Calculated properties

With r2SCAN, we obtain for hexagonal HfTaZr2N4 (P-6m2) a formation energy of -1.7 eV per atom.
With SevenNet-0 (machine-learned potential), we obtain for cubic PbAu2 (Fd-3m) a formation energy of -0.1 eV per atom. When it is measured, the formation enthalpy is -9.3 kJ/mol (298 K, drop solution calorimetry in liquid lead).